We ran r2SCAN meta-GGA on ordered Mg0.5Zn0.5O (R3m) ((10-10) plane strained biaxially by -2.25%, remaining dimensions unchanged) and found that its CBM effective mass is 0.28 mₑ.
We ran HSE06 hybrid DFT on Fe8CN (Fm-3m) and found that its maximum spin magnetic moment on a single atom is 3.222 Bohr magnetons.
We ran r2SCAN meta-GGA on AlB3N4 (Imm2) (at p = 3 GPa) (remark: doubtful) and found that its CBM effective mass is 0.83 mₑ.
When Nb2Se3 (P21/m) (+2.4% uniaxial strain along [100]) is calculated with DFT (PBE), the longest Se bond length in the first coordination shell is 3.102 angstrom and the average lateral strain is -0.460 %.
When K4ZnP2 (R-3m) (biaxially strained by +1% in the (0001) plane) is calculated with DFT (PBEsol), the calculated Eg^dir is 1.033 eV.
We ran DFT (PBE) on ordered Ga0.5Sc0.5N (C2/m) and found that its calculated Eg^dir is 1.450 eV.
When MoP (P63/mmc) (biaxially strained by +1% in the (0001) plane) is calculated with DFT-LDA, the total DOS at the Fermi energy is 0.411 states/eV per atom, the mean Fermi velocity ⟨vF⟩ is 6.165 10⁵ m/s, the total energy per atom referenced to zero strain is 3.761 meV/atom and the mean in-plane stress σ∥ (positive = tensile) is 3.977 GPa.
When WTiP2Cl2 (P-6m2) is calculated with rev-vdW-DF2, the cell volume per atom is 17 Å3/atom.
We ran GLLB-SC on MoSSe (P3m1) and found that its calculated Eg^dir is 0.688 eV.
When MnCoPt6 (P4/mmm) is calculated with r2SCAN meta-GGA, the electronic density of states near the Fermi level (within about 0.2 eV) is 0.721 states/eV per atom, the DOS spin polarization near EF is 1.48 % and the maximum spin magnetic moment on a single atom is 4.091 Bohr magnetons.
When PtPdSi (F-43m) is calculated with DFT (PBEsol), the electronic density of states near the Fermi level (within about 0.2 eV) is 0.551 states/eV per atom and the mean Fermi velocity ⟨vF⟩ is 7.704 10⁵ m/s.
We ran DFT-LDA on an atomically thin sheet of Sn2Ge2Se5S3 (remark: doubtful: the gap is so narrow that the bands may be inverted) and found that its CBM effective mass is 0.37 mₑ.
When rock-salt HfC (Fm-3m) is calculated with vdW-DF-cx (remark: without LO-TO splitting), the top zone-centre optical mode is 448 cm⁻¹.
When Hf2Sn2PtSe10 (P3m1) is calculated with SevenNet-0 (machine-learned potential) (remark: doubtful: it includes the strain energy of another functional's geometry), the ΔEf is -0.8 eV per atom.
We ran r2SCAN meta-GGA on rock-salt AlN and found that its cell volume per atom is 8 Å3/atom. In experiments on AlN (P63mc), the volume is 10.43 Å³/atom (diffraction).
We ran DFT (PBEsol) on Rb2Zr2O5 (P4/mmm) and found that its bulk modulus K is 90 GPa.